Calculated properties

formula  symmetry  system  method  remark  calculated smallest direct gap [eV]  measured
TiZrSr2O6  I4/m  (100) slab, 5.6 Å thick  PBEsol  -  3.641  -
Zn4CdS4Te  R3m  (010) slab, 4.0 Å thick  PBEsol  -  2.817  -
SnO  Pmn21  two-dimensional crystal, N = 2 layers  HSE06@PBE  -  3.280  bulk SnO (P4/nmm): smallest direct gap 2.27 eV
NiK2As2  Cmcm  -  LDA  doubtful: the gap is so narrow that the bands may be crossed or inverted  0.038  -
SnSi3  R3m  (11-20) slab, 8.1-Å-thick slab passivated with hydrogen  PBE  -  1.176  -
rock-salt ScN  Fm-3m  (001) surface, 11.3 Å film  PBE0  -  1.733  bulk ScN (rock-salt, Fm-3m): smallest direct gap 2.1 eV
Pb3CdS4  R-3m  (11-20) surface, 6.1 Å film  PBEsol  -  0.499  -
BN  P-6m2  two-dimensional crystal, 1 layer thick  PBE0@PBE  -  6.842  BN (hexagonal (layered), P63/mmc): smallest direct gap 6.42 eV (film, 300 K, photocurrent excitation spectroscopy)
GeSiO4  Pc  -  PBE  -  4.328  -
3C-SiC  F-43m  (110) slab, 6.2-Å-thick slab passivated with hydrogen  PBE0@PBE  -  4.083  bulk SiC (3C, F-43m): smallest direct gap 6.0 eV (298 K)
CdHgS2  P63mc  -  HSE06@PBE  -  1.121  -
In2TeSe  Cm  two-dimensional crystal, 1 layer thick  optB88-vdW  -  1.470  -
AlScN2  R3m  (11-20) slab, 6.6 Å thick  r2SCAN  -  2.367  -
thortveitite-type V2Cd2O7  -  (110) slab, 16.6 Å thick  B3LYP  -  4.439  -
HfO2  -  (100) film, about 10 Å thick  HSE06@PBE  -  5.981  -
ZnCdS2  P3m1  (11-20) slab, 5.9 Å thick  HSE06@PBE  -  3.271  -
wurtzite GaAs  P63mc  -  HSE06@PBE  -  0.749  GaAs (F-43m): band gap 1.4 eV (300 K)
hieratite (K2SiF6)  -  (110) slab, 11.4 Å thick  HSEsol  -  8.974  bulk K2SiF6 (Fm-3m): optical gap 9.6 eV (powder, 7.3 K, exciton peak in synchrotron VUV luminescence excitation spectrum)
SnGe3Te4  Cm  (010) surface, 8.4 Å film  HSE06  -  0.906  -
zinc-blende CdSe  F-43m  (110) slab, 10.8 Å thick  PBEsol  -  1.208  bulk CdSe (sphalerite, F-43m): band gap 1.7 eV (300 K, direct)
SnSi2  I41/amd  (101) slab, 8.0-Å-thick slab passivated with hydrogen  r2SCAN  -  1.048  -
β-PbO  Pbcm  -  rev-vdW-DF2  -  2.273  PbO (P4/nmm): smallest direct gap 2.84 eV (300 K, optical absorption)
AlInO3  C2/m  (100) slab, 19.2 Å thick  PBE  -  2.447  -
WMoSe4  Pmmn  sheet, 5 layers  PBE  -  1.151  bulk WMoSe4 (alloy, P63/mmc): smallest direct gap 1.6 eV (80 K, reflectance)
SnGeS2Se2  Pm  two-dimensional crystal, N = 2 layers  r2SCAN+rVV10  -  0.576  -
YbH2  Pnma  (110) surface, 8.9 Å film  HSE06  4f levels left out  3.961  -
AlIn2AsSb2  P3m1  (11-20) slab, 8.8 Å thick  PBE  -  1.210  -
anatase-type SnO2  I41/amd  (110) slab, 4.3 Å thick  HSE06@PBE  -  2.913  SnO2 (P42/mnm): band gap 3.5 eV (n-type electrode)
orthorhombic GaLiS2  -  (010) slab, 15.8 Å thick  optB88-vdW  -  2.820  bulk GaLiS2 (Pna21): band gap 4.15 eV
LaOBiS2  P4/nmm  -  PBE+D3(BJ)  -  0.898  band gap 1.1 eV (layered BiS2-type, ceramic, 300 K, ultraviolet photoemission)
Sn2SeS3  P-3m1  -  r2SCAN+D3(BJ)  -  1.643  -
wurtzite GaP  P63mc  -  HSE06@PBE  -  2.161  GaP (P63mc): band gap 2.19 eV (nanostructure, film, 10 K, photoluminescence excitation)